| Compound | Space group | Functional | Remark | Volume [Å³ per atom] | measured |
|---|---|---|---|---|---|
| SnCuAgNi4Sb | I-4m2, #119 | LDA | - | 13 | - |
| Al2PO5 | P-1, #2 | SevenNet-l3i5+D3(BJ) (machine-learned potential) | - | 10 | - |
| SnSi2 | Imma, #74 | PET-MAD-S 1.6 (machine-learned potential) | - | 25 | - |
| Bi2Ag2KCs3 | Pm, #6 | PBE+D3(BJ) | - | 40 | - |
| La2Ni4SiGe3 | Amm2 | PBEsol | - | 17 | - |
| Ta8Si7C | Fm-3m, #225 | PET-OMat-S (machine-learned potential) | - | 16 | - |
| Cd3ZnO4 | C2/m | r²SCAN | - | 12 | - |
| zinc-blende AlAs | F-43m, #216 | GFN1-xTB (tight binding) | - | 22 | volume 22.67 Å³/atom (diffraction) |
| BiAgS2 | R-3m, #166 | PET-OMat-S+D3(BJ) (machine-learned potential) | - | 28 | BiAgS2 (P-3m1): volume 22.79 Å³/atom (diffraction) |
| Ba2MnO3 | C2/c | rigid-ion Morse (force field) | not the ground state | 18 | Ba2MnO3 (Cc): volume 17.88 Å³/atom (diffraction) |
| Al2In4ScYN8 | Fmm2, #42 | PBE | - | 12 | - |
| GeSiO4 | C2, #5 | MACE-MPA-0 (machine-learned potential) | - | 16 | - |
| Ta3MoGe4Si4 | I4mm | MACE-MPA-0 (machine-learned potential) | - | 15 | - |
| Lu2Si2O7 | C2/m, #12 | PBEsol | - | 13 | volume 12.51 Å³/atom (293 K, diffraction) |
| Cd2AuAgSb2 | P-4m2, #115 | PBE | - | 25 | - |
| ZrTa2C3 | I4/mmm | PBEsol | - | 11 | - |
| Ti3TaSi4 | Pmmm, #47 | revPBE | - | 15 | - |
| NiFe | C2 | PET-OMat-S (machine-learned potential) | - | 11 | NiFe (P4/mmm): volume 11.49 Å³/atom (diffraction) |
| AgAu2Pt3 | Amm2, #38 | PBEsol | - | 16 | - |
| Mg2SSe | P-4m2, #115 | PBEsol | - | 24 | - |
| SC16 GaAs | Pa-3, #205 | PET-OMAD-S+D3(BJ) (machine-learned potential) | - | 20 | GaAs (F-43m): volume 22.59 Å³/atom (diffraction) |
| Ba2CaB2O6 | C2/m | SevenNet-l3i5 (machine-learned potential) | - | 14 | volume 13.76 Å³/atom (diffraction) |
| Cu4Br3Cl | P-43m, #215 | PBEsol | - | 21 | - |
| B20 CoSi | - | PET-OMat-S (machine-learned potential) | - | 11 | - |